We ran HSE06@PBE on β-Ag2HgI4 (+2.4% biaxial strain in the (001) plane) and found that its calculated energy band gap is 2.16 eV. In the lab, Ag2HgI4 (I-4) shows a band gap of 2.45 eV (nanostructure, diffuse reflectance).